Crystal	Space group	System	experiment	Functional	Remark	Result
Zn₈S₃Se₃Te₂	P3m1	As_Te (site 1 of 2), 1 in 6	-	DD-RSH-CAM	-	calculated max. energy gap near E_F 1.259 eV; calculated occupied-unoccupied gap 0.000 eV
rutile SnO2	P42/mnm	Ge substituting for O, 6.25% Ge	undoped SnO2 (rutile, P42/mnm): band gap = 3.7 eV (0 K)	HSE	-	calculated max. energy gap near E_F 1.194 eV; calculated occupied-unoccupied gap 0.788 eV
Ga2Al3P2Sb3	R3m	neutral P vacancy (site 2 of 2), 40-atom cell	-	HSE	-	calculated max. energy gap near E_F 0.257 eV; calculated occupied-unoccupied gap 0.000 eV
2H-AlN	-	Se_N, 1 in 24	undoped AlN (wurtzite, P63mc): band gap = 5.9 eV (300 K)	AK13	-	calculated max. energy gap near E_F 4.657 eV; calculated occupied-unoccupied gap 0.000 eV
MgCd₅Te₆	R3	Mn_Cd (site 1 of 3), 1 in 10	-	DD-r2SCANH	-	calculated max. energy gap near E_F 2.222 eV; calculated occupied-unoccupied gap 2.222 eV; net magnetic moment of the simulation cell (spin only) 5 Bohr magnetons; largest on-site spin moment 4.498 Bohr magnetons
KB₂TaO₆	Pmn2₁	V_K×, 40-atom cell	-	HSE	doubtful: a hybrid seldom loses a moment, so this one has probably kept a false state from its start	calculated max. energy gap near E_F 5.274 eV; calculated occupied-unoccupied gap 0.000 eV; net magnetic moment of the simulation cell (spin only) 0.000 Bohr magnetons; largest on-site spin moment 0.000 Bohr magnetons
HfZrGe2O8	Pm	neutral O vacancy (site 1 of 8), 24-atom cell	-	HSE	-	calculated max. energy gap near E_F 2.792 eV; calculated occupied-unoccupied gap 2.792 eV
Cd₂HgZn₃S₆	Pm	Cd_Zn× (site 1 of 3), 24-atom cell	-	BEEF-vdW	-	calculated max. energy gap near E_F 1.078 eV; calculated occupied-unoccupied gap 1.078 eV
InAl₃P₄	Cm	Hᵢ×, 48-atom cell	-	HSE	-	calculated max. energy gap near E_F 2.189 eV; calculated occupied-unoccupied gap 0.000 eV
AgNiSO4F	P-1	neutral F vacancy, 32-atom cell	-	r²SCAN	doubtful: two programs disagree under PBEsol	calculated max. energy gap near E_F 0.874 eV
δ-GaSe	P63mc	-	GaSe (P63mc): band gap = 3.5 eV (film, 1 layer, 77 K, scanning tunnelling spectroscopy)	DD-RSH-CAM	-	calculated max. energy gap near E_F 2.139 eV; calculated occupied-unoccupied gap 2.139 eV
Zn17BS18	R3m	-	-	HSE	-	calculated max. energy gap near E_F 3.226 eV; calculated occupied-unoccupied gap 0.000 eV
β-InSe	-	-	band gap = 1.34 eV (as the energy of the lowest free exciton, at 17 K, by optical absorption, on a single crystal)	r2SCAN+D3(BJ)	-	calculated max. energy gap near E_F 0.903 eV; calculated occupied-unoccupied gap 0.903 eV
Ga5Al3Sb8	Cm	Si substituting for Ga (site 2 of 3), 10% Si	-	HSE	-	calculated max. energy gap near E_F 0.666 eV; calculated occupied-unoccupied gap 0.000 eV
LiH₃O₂	C2/m	-	-	r2SCAN+D3(BJ)	-	calculated max. energy gap near E_F 5.574 eV; calculated occupied-unoccupied gap 5.574 eV
Mg₂HfZrN₄	P2/m	Li_Mg (site 1 of 2), 1 in 8	-	HSE	-	calculated max. energy gap near E_F 2.169 eV; calculated occupied-unoccupied gap 0.000 eV
Zn₃Ta₂O₈	C2/c	Sn_Ta, 1 in 4	undoped Zn3Ta2O8 (C2/c): band gap = 4.5 eV (powder, UV-Vis diffuse reflectance)	HSE	-	calculated max. energy gap near E_F 4.080 eV; calculated occupied-unoccupied gap 0.636 eV; net magnetic moment of the simulation cell (spin only) 1 Bohr magnetons; largest on-site spin moment 0.658 Bohr magnetons
AuAg₅Te₈	I4̄	V_Ag× (next to 4 Te), 28-atom cell	-	HSE	-	calculated max. energy gap near E_F 0.216 eV; calculated occupied-unoccupied gap 0.000 eV
γ-Mg₂SiO₄	-	Ru_Mg, 1 in 8	undoped Mg2SiO4 (forsterite, Pnma): band gap = 8.7 eV (300 K, normal-incidence specular reflectance)	HSE	-	calculated max. energy gap near E_F 3.727 eV; calculated occupied-unoccupied gap 3.727 eV
SnGe₆Se₃Te₄	Cm	-	-	HSE	-	calculated max. energy gap near E_F 0.382 eV; calculated occupied-unoccupied gap 0.382 eV
Ga₂TeS	Cm	Zn_Ga (site 1 of 6), 1 in 18	-	LDA	-	calculated max. energy gap near E_F 0.666 eV; calculated occupied-unoccupied gap 0.000 eV
VNCl₄	P1̄	Nᵢ×, 36-atom cell	-	HSE06+D3(BJ)	-	calculated max. energy gap near E_F 2.366 eV; calculated occupied-unoccupied gap 2.366 eV; net magnetic moment of the simulation cell (spin only) 3 Bohr magnetons; largest on-site spin moment 1.855 Bohr magnetons
MgCdS₂	P3m1	-	-	r2SCAN0	-	calculated max. energy gap near E_F 3.844 eV; calculated occupied-unoccupied gap 3.844 eV
Y₂CS	R3̄m	-	-	HISS	-	calculated max. energy gap near E_F 0.734 eV; calculated occupied-unoccupied gap 0.734 eV